formula & symmetry & case & method & remark & result & observed \\
\hline
wurtzite SiGe & P6_3mc, #186 & - & LDA & - & longitudinal speed of sound in a polycrystal 6.335 km/s; transverse speed of sound in a polycrystal 3.744 km/s; elastic Debye temperature 448.2 K & - \\
tetragonal BaCaCr2O6 (barium calcium chromium oxide) & P4/mmm, #123 & -2% biaxial strain in the (001) plane & PBE & not the ground state; doubtful & magnetic moment 0.40 μB per atom & - \\
spinel cobalt(II) chromite & Fd-3m, #227 & - & rigid-ion Morse (force field) & - & volume 10.5 Å³ per atom & volume = 10.34 Å³/atom (diffraction) \\
cubic NaBaZrBiO6 & F-43m, #216 & +1% biaxial strain in the (001) plane, other dimensions held & RPBE & - & calculated smallest direct gap 1.418 eV & - \\
tetragonal TiCrN2 (titanium chromium nitride) & P4/mmm, #123 & - & PBEsol & - & lattice constant a 2.939 Å; lattice constant c 4.135 Å; density 5.944 g/cm³; mean distance to the nearest neighbour 2.067 Å & - \\
hexagonal diamond elemental tin & P6_3/mmc, #194 & - & PBEsol & - & volume 34.7 Å³ per atom & Sn (I41/amd): volume = 27.06 Å³/atom (298 K, diffraction) \\
CdBeSSe & P3m1 & - & PET-OMAD-S (machine-learned potential) & without LO-TO splitting & highest zone-center phonon 600 cm⁻¹ & - \\
monoclinic Ta-Nb-Mo compound TaNbMo2 & P2/m, #10 & - & PBE & - & density of states within about 0.2 eV of the Fermi level 0.646 states/eV per atom; mean Fermi velocity 6.304 10⁵ m/s & - \\
orthorhombic TiHfSe4 (titanium hafnium selenide) & Imma, #74 & - & PBE+rVV10L & - & formation energy -1.20 eV per atom & - \\
tetragonal Mo-Ru compound MoRu & P4/mmm, #123 & - & PBEsol & - & volume 14.3 Å³ per atom & - \\
tetragonal CuSnO2 (copper tin oxide) & P4mm, #99 & -3% uniaxial strain along [100] & r2SCAN+D3(BJ) & - & density of states within about 0.2 eV of the Fermi level 0.347 states/eV per atom; mean Fermi velocity 3.938 10⁵ m/s & - \\
GaAlSb2 & P3m1 & - & PET-MAD-S 1.6 (machine-learned potential) & - & bulk modulus 50 GPa & - \\
rhombohedral In2Ga2AlAs5 (indium gallium aluminum arsenide) & R3m, #160 & R3m order with 14% unlike pairs & MACE-MPA-0 (machine-learned potential) & - & energy relative to the R3m order with 43% unlike pairs 0.270 meV/atom & - \\
trigonal HfSnS2Se2 & P3m1, #156 & at 2 GPa & GW (G0W0@PBE) & - & calculated band gap 1.21 eV & - \\
hcp Ag & P63/mmc & -1.2% biaxial strain in the (10-10) plane & optB88-vdW & without LO-TO splitting & highest zone-center phonon 191 cm⁻¹ & - \\
cubic barium monosulfide & Fm-3m, #225 & on the lattice of PbS & PBE & - & mean distance to the nearest neighbour 3.003 Å; mean distance from the Ba site to its 6 nearest neighbours 3.003 Å & - \\
GeBi2S2Te2 & - & sheet & rSCAN & doubtful & ionization energy 5.39 eV & - \\
trigonal magnesium tin nitride & P3m1, #156 & +1.6% biaxial strain in the (11-20) plane & PBE & - & volume 14.8 Å³ per atom & - \\
monoclinic Sn7Ge (tin germanide) & Cm, #8 & - & PBE & - & density of states within about 0.2 eV of the Fermi level 0.080 states/eV per atom & - \\
hexagonal trilithium bismuthide & P6_3/mmc, #194 & - & PBEsol & - & volume 20.9 Å³ per atom & - \\
tetragonal Lu2YAlO6 (lutetium yttrium aluminum oxide) & I4/m, #87 & - & revPBE & doubtful & hole mass (harmonic mean over directions) 1.262 m_e & - \\
cubic Ag-Au-In compound AgAu2In & F-43m, #216 & - & PBEsol & - & lattice constant a 6.589 Å; density 14.32 g/cm³; mean distance to the nearest neighbour 2.853 Å & - \\
monoclinic scandium sesquioxide & C2/m, #12 & at 4 GPa & r2SCAN & - & density 3.868 g/cm³; mean distance to the nearest neighbour 2.026 Å; shortest distance from Sc to another atom 1.994 Å & Sc2O3 (D5_3, Ia-3) at ambient pressure: density = 3.89 g/cm³ \\
1T-VCl2 & P-3m1 & - & PBE+D3(BJ) & not the ground state & elastic constant C44 7.95 GPa; largest spin moment on one atom 2.633 μB; Poisson's ratio (Hill average) 0.266 & - \\